RbNaS (space group P4/nmm)
functional: PBEsol+D3(BJ)
mean atomic volume: 25.5 Å³/atom
experiment: volume = 27.78 Å³/atom (diffraction)

InAlP2 (space group P-4m2), -1% [001] uniaxial strain
functional: DFT-PBE
mean atomic volume: 23.3 Å³/atom

Sc6InN7 (space group Immm), pressure: 9 GPa
functional: MACE-MPA-0 (machine-learned potential)
mean atomic volume: 11.2 Å³/atom

Ni5Te8 (space group P-3m1), (11-20) plane strained biaxially by -0.8%
functional: DFT-PBE
mean atomic volume: 21.7 Å³/atom

GeSiN2O (space group Cm), (001) plane strained biaxially by -3.6%
functional: SCAN
mean atomic volume: 12.2 Å³/atom

TaMo2 (space group I4/mmm)
functional: DFT-PBEsol
mean atomic volume: 16.0 Å³/atom

Fe13Pt3 (space group P4/mmm)
functional: PET-OMat-S (machine-learned potential)
mean atomic volume: 12.7 Å³/atom

NaPb2O6I (space group Fm-3m)
functional: DFT-PBE
mean atomic volume: 14.2 Å³/atom